DFT results

Compound & Symmetry & System & Theory & Result & experimental value \\
\hline
HfSeHI & R3m & - & HSE06+D3 & length of lattice vector a 3.635 Å; cell parameter along the c axis 21.34 Å; crystal density 7.861 g/cm³; average nearest-neighbour interatomic distance 2.436 Å; average nearest-neighbor distance around Se (CN = 6) 2.716 Å & - \\
V$_{15}$Mn & Cmmm & $\mathrm{Fe_{V}}$ center (site 1 of 7), substituted fraction x = 1/30 & DFT (r2SCAN) & length of lattice vector a 5.916 Å; b-axis lattice constant 8.235 Å; cell parameter along the c axis 8.464 Å; average distance from the impurity site to the 8 nearest atoms 2.531 Å; volume change per atom -1.085 % & - \\
Sr$_{3}$MoO$_{6}$ & R$\bar{3}$ & $\mathrm{K_{Sr}}$ center, substituted fraction x = 1/12 & hybrid DFT (HSE06) & length of lattice vector a 9.817 Å; cell parameter along the c axis 11.47 Å; average distance from the impurity site to the 6 nearest atoms 2.650 Å; volume change per atom 1.328 % & - \\
V2Sn2SSe7 & Cm & P substituting for Se (site 5 of 7), 14.3% P & r2SCAN+D3(BJ) & length of lattice vector a 23.56 Å; b-axis lattice constant 3.599 Å; cell parameter along the c axis 6.586 Å; average distance from the impurity site to the 3 nearest atoms 2.557 Å; volume change per atom -5.010 % & - \\
Ba2In2O5 & Pmm2 & Cd substituting for In (6-fold site), 12.5% Cd & DFT (r2SCAN) & length of lattice vector a 4.112 Å; b-axis lattice constant 8.705 Å; cell parameter along the c axis 4.231 Å; average distance from the impurity site to the 6 nearest atoms 2.231 Å; volume change per atom 0.212 % & - \\
HfSiC$_{2}$ & Pmc2$_{1}$ & - & hybrid DFT (HSE06) & length of lattice vector a 3.339 Å; b-axis lattice constant 6.161 Å; cell parameter along the c axis 4.890 Å & - \\
MoAl$_{4}$ & P1 & $\mathrm{Cd_{Al}}$ center (site 2 of 7), substituted fraction x = 1/24 & DFT (r2SCAN) & length of lattice vector a 5.246 Å; b-axis lattice constant 5.243 Å; cell parameter along the c axis 9.260 Å; average distance from the impurity site to the 13 nearest atoms 2.933 Å; volume change per atom 1.415 % & - \\
akimotoite (MgSiO$_{3}$) & - & $\mathrm{Zr_{Mg}}$ center, substituted fraction x = 1/8 & DFT (r2SCAN) & length of lattice vector a 4.757 Å; cell parameter along the c axis 13.88 Å; average distance from the impurity site to the 6 nearest atoms 2.218 Å; volume change per atom 3.458 % & - \\
AgCdGaTe$_{3}$ & Cm & - & DFT (r2SCAN) & length of lattice vector a 14.90 Å; b-axis lattice constant 4.462 Å; cell parameter along the c axis 6.462 Å & - \\
Ba3Cr2O8 & R-3m & Sr substituting for Ba (10-fold site), 1 in 6 & DFT (PBEsol) & length of lattice vector a 5.662 Å; cell parameter along the c axis 21.00 Å; average distance from the impurity site to the 10 nearest atoms 2.784 Å; volume change per atom -1.771 % & - \\
chalcopyrite CdGeP$_{2}$ & - & $\mathrm{Bi_{Ge}}$ center, substituted fraction x = 1/10 & hybrid DFT (HSE06) & length of lattice vector a 5.788 Å; cell parameter along the c axis 11.01 Å; average distance from the impurity site to the 4 nearest atoms 2.659 Å; volume change per atom 2.497 % & - \\
ordered SnGe$_{0.5}$Si$_{1.5}$N$_{4}$ & R3m & $\mathrm{Sb_{Sn}}$ center (4-fold site), substituted fraction x = 1/4 & DFT (r2SCAN) & length of lattice vector a 5.788 Å; cell parameter along the c axis 14.83 Å; average distance from the impurity site to the 4 nearest atoms 2.056 Å; volume change per atom 1.151 % & - \\
SrCa$_{2}$Zn$_{9}$ & C2/m & $\mathrm{Hg_{Zn}}$ center (site 3 of 3), substituted fraction x = 1/27 & DFT (r2SCAN) & length of lattice vector a 9.670 Å; b-axis lattice constant 5.505 Å; cell parameter along the c axis 9.183 Å; average distance from the impurity site to the 7 nearest atoms 2.830 Å; volume change per atom 1.126 % & - \\
BaGe$_{7}$P$_{12}$ & R$\bar{3}$ & $\mathrm{Sn_{Ge}}$ center (6-fold site), substituted fraction x = 1/14 & DFT (r2SCAN) & length of lattice vector a 12.79 Å; cell parameter along the c axis 9.356 Å; average distance from the impurity site to the 6 nearest atoms 2.690 Å; volume change per atom 1.221 % & - \\
ordered K$_{0.5}$Li$_{0.5}$CuCl$_{2}$ & I222 & - & hybrid DFT (HSE06) & length of lattice vector a 6.475 Å; b-axis lattice constant 7.601 Å; cell parameter along the c axis 8.197 Å & - \\
CdHgSTe & I212121 & - & DFT (r2SCAN) & length of lattice vector a 6.244 Å; b-axis lattice constant 6.254 Å; cell parameter along the c axis 12.41 Å & - \\
MgCd$_{2}$SSe$_{2}$ & Cmc2$_{1}$ & - & hybrid DFT (HSE06) & length of lattice vector a 12.75 Å; b-axis lattice constant 7.330 Å; cell parameter along the c axis 6.882 Å; crystal density 4.536 g/cm³; average nearest-neighbour interatomic distance 2.530 Å; minimum atomic pair distance r$_{min}$ 2.453 Å & - \\
chalcopyrite ZnGeAs$_{2}$ & I$\bar{4}$2d & $\mathrm{Si_{As}}$ center, substituted fraction x = 1/16 & DFT (r2SCAN) & length of lattice vector a 5.653 Å; cell parameter along the c axis 11.24 Å; average distance from the impurity site to the 4 nearest atoms 2.388 Å; volume change per atom -0.366 % & - \\
SrBF$_{5}$ & Amm2 & - & hybrid DFT (HSE06) & length of lattice vector a 5.088 Å; b-axis lattice constant 4.753 Å; cell parameter along the c axis 7.325 Å; crystal density 3.627 g/cm³; average nearest-neighbour interatomic distance 1.703 Å; average nearest-neighbor distance around Sr (CN = 13) 2.824 Å & - \\
ScRu$_{2}$Ga$_{2}$ & P4/mbm & - & DFT (r2SCAN) & length of lattice vector a 7.074 Å; cell parameter along the c axis 3.023 Å & - \\
Ti$_{2}$Ir$_{3}$Rh$_{3}$ & P$\bar{6}$m2 & $\mathrm{Ta_{Ti}}$ center (site 2 of 2), substituted fraction x = 1/6 & DFT (r2SCAN) & length of lattice vector a 5.480 Å; cell parameter along the c axis 4.382 Å; average distance from the impurity site to the 12 nearest atoms 2.732 Å; volume change per atom 0.601 % & - \\
TaMo$_{4}$CN$_{4}$ & P3m1 & $\mathrm{Cr_{Mo}}$ center (site 1 of 4), dopant: Cr, 25% & DFT (PBEsol) & length of lattice vector a 2.852 Å; cell parameter along the c axis 13.81 Å; average distance from the impurity site to the 6 nearest atoms 2.079 Å; volume change per atom -3.600 % & - \\
ZrTi$_{5}$C$_{6}$ & C2/m & - & DFT (r2SCAN) & length of lattice vector a 5.390 Å; b-axis lattice constant 9.336 Å; cell parameter along the c axis 5.388 Å & - \\
HgMg$_{2}$S$_{2}$Se & Cm & - & DFT (r2SCAN) & length of lattice vector a 7.156 Å; b-axis lattice constant 4.132 Å; cell parameter along the c axis 10.36 Å; crystal density 4.371 g/cm³; average nearest-neighbour interatomic distance 2.503 Å; average nearest-neighbor distance around Hg (CN = 4) 2.615 Å & - \\
ordered In$_{0.25}$Ga$_{0.75}$As$_{0.125}$Sb$_{0.875}$ & P1 & - & DFT (r2SCAN) & length of lattice vector a 4.369 Å; b-axis lattice constant 4.370 Å; cell parameter along the c axis 28.77 Å & - \\
orthorhombic ZnSiN2 & Pna21 & Fe substituting for Si, 25% Fe & DFT (r2SCAN) & length of lattice vector a 5.315 Å; b-axis lattice constant 6.257 Å; cell parameter along the c axis 5.084 Å; average distance from the impurity site to the 4 nearest atoms 1.890 Å; volume change per atom 2.841 % & - \\
LaGa2Al2 & I4/mmm & Ge substituting for Al, 10% Ge & DFT (r2SCAN) & length of lattice vector a 4.293 Å; cell parameter along the c axis 11.05 Å; average distance from the impurity site to the 4 nearest atoms 2.633 Å; volume change per atom 0.454 % & - \\
ScBi$_{3}$S$_{6}$ & R$\bar{3}$ & $\mathrm{I_{S}}$ center (site 1 of 2), dopant: I, 8.33% & DFT (PBEsol) & length of lattice vector a 11.24 Å; cell parameter along the c axis 14.50 Å; average distance from the impurity site to the 4 nearest atoms 3.217 Å; volume change per atom 2.116 % & - \\
kesterite Cu2GeS4Zn & - & - & DFT (r2SCAN) & length of lattice vector a 5.309 Å; cell parameter along the c axis 10.52 Å & a = 5.342, c = 10.51 Å (X-ray diffraction) \\
ordered TlCl$_{0.6}$Br$_{0.4}$ & C2/m & $\mathrm{O_{Cl}}$ center (6-fold site), dopant: O, 16.7% & DFT (r2SCAN) & length of lattice vector a 16.33 Å; b-axis lattice constant 4.380 Å; cell parameter along the c axis 11.54 Å; average distance from the impurity site to the 6 nearest atoms 2.836 Å; volume change per atom -4.853 % & - \\
TaSnSe$_{2}$ & P$\bar{6}$m2 & $\mathrm{Sb_{Sn}}$ center, substituted fraction x = 1/9 & DFT (r2SCAN) & length of lattice vector a 3.440 Å; cell parameter along the c axis 9.238 Å; average distance from the impurity site to the 2 nearest atoms 2.951 Å; volume change per atom 0.209 % & - \\
MgAg$_{2}$GeO$_{4}$ & I$\bar{4}$ & $\mathrm{Ga_{Mg}}$ center, substituted fraction x = 1/4 & DFT (r2SCAN) & length of lattice vector a 5.101 Å; cell parameter along the c axis 8.457 Å; average distance from the impurity site to the 4 nearest atoms 1.849 Å; volume change per atom 0.175 % & - \\